DFT results

rutile MnF2 by rVV10 (remark: without LO-TO splitting) => top zone-centre optical mode 452 cm-1 [experiment: highest zone-centre phonon = 480.5 cm⁻¹ (rutile, antiferromagnetic, 5 K, Raman scattering)]